We ran SevenNet-0 (machine-learned potential) on CoRhCaP$_{2}$ [No. 119] and found that its lowest Γ-point phonon frequency excluding acoustic modes (imaginary reported as negative) is 107.6 cm-1.
When Pb$_{5}$SrTe$_{6}$ [No. 12] (at 4.5 gigapascals) is calculated with r²SCAN (remark: doubtful), the average high-frequency dielectric constant is 18.50 and the static refractive index n(0) averaged over directions is 4.301.
We ran HSE03+SOC on Rh$_{2}$Ti$_{5}$Ta [No. 115] and found that its calculated E$_{g}$ is 0.0 eV.
When AlPt$_{2}$TiSr [No. 119] is calculated with PBEsol+SOC, the DOS within ~0.2 eV of E$_{F}$ is 0.975 states/eV per atom.
We ran GGA-PBEsol on InGa3N4 [I-42m] (remark: doubtful) and found that its average high-frequency dielectric constant is 6.826 and its static refractive index n(0) averaged over directions is 2.613.
When ZrTa2Rh9 [P-3m1] (+1% uniaxial strain along [11-20]) is calculated with GGA-PBEsol, the lowest Γ-point phonon frequency excluding acoustic modes (imaginary reported as negative) is 98.44 cm-1.
We ran rSCAN on IrPdCuGa [F-43m] (-1% biaxial strain in the (001) plane) and found that its volume per atom is 13 Å^3/atom.
Experiment gives Co0.75Mn0.25 (alloy, Fm-3m) a saturation moment per atom of 0.5 μB (magnetisation). When Co$_{3}$Mn [No. 221] is calculated with r²SCAN, the net magnetic moment μ is 2.3 Bohr magnetons per atom.
When PbSiC [No. 44] is calculated with PET-OMat-S (machine-learned potential), the volume per atom is 19 Å^3/atom.
When ordered Mg$_{0.8}$Zn$_{0.2}$Se$_{0.4}$Te$_{0.6}$ [No. 160] is calculated with HSE, the formation enthalpy is -1.0 eV per atom.
We ran r²SCAN on ZnCu$_{2}$GeSeS$_{2}$Te [No. 8] and found that its density ρ is 5.215 g/cm³, its nearest-neighbor distance averaged over all atoms is 2.346 Å, its cell length a is 7.911 Å, its lattice constant b is 7.754 Å, its c is 6.802 Å and its ∠(a, c) of the conventional cell is 125.1 degrees.
We ran N12 on PtIr [No. 123] (remark: doubtful) and found that its average Fermi velocity is 4.053 10⁵ m/s.